Computed values

Compound, Space group, System, Theory, Remark, ω_max(Γ) [cm-1], experiment
Ba2 Nb1 O6 Zr1, "P4/mmm, no. 123", -, SevenNet-l3i5 (machine-learned potential), without LO-TO splitting, 555, -
As1 Bi4 Br1 O4, "C2/m, no. 12", -, SevenNet-l3i5 (machine-learned potential), without LO-TO splitting, 434, -
As4 In5 P1, "I-4m2, no. 119", -, GFN1-xTB (tight binding), without LO-TO splitting, 334, -
Pb2SSe, R-3m, +4.5% shear strain between [1-100] and [0001], RPBE, without LO-TO splitting, 190, -
As1 Cd1 I1 Zn1, "R3m, no. 160", "under biaxial strain of -3% in the (0001) plane, other dimensions fixed", DFT (PBEsol), without LO-TO splitting, 263, -
Al1 Cd1 In1 O4, "R3m, no. 160", -, SevenNet-l3i5 (machine-learned potential), without LO-TO splitting, 653, -
Al2 Ni1 Rh1, "P4/mmm, no. 123", +2.4% axial strain in the [001] direction, MACE-MPA-0 (machine-learned potential), without LO-TO splitting, 349, -
Hf1 N2 Ta1, "P-6m2, no. 187", at a pressure of 6 GPa, DFT (PBEsol), without LO-TO splitting, 685, -
Lu1 O7 Sc1 Si2, "C2, no. 5", -, SevenNet-0 (machine-learned potential), without LO-TO splitting, 1070, -
Ru1 S6 Sr2 Ti1, "I4/m, no. 87", -, MACE-MPA-0 (machine-learned potential), without LO-TO splitting, 381, -
wurtzite AlN, P63mc, -1% biaxial strain in the (10-10) plane, DFT (PBE), without LO-TO splitting, 720, "AlN (F-43m): highest zone-centre phonon 646 cm⁻¹ (film, infrared spectroscopic ellipsometry)"
C, -, "two-dimensional crystal, biaxial in-plane strain ε = +0.8%", DFT (PBE), without LO-TO splitting, 1518, -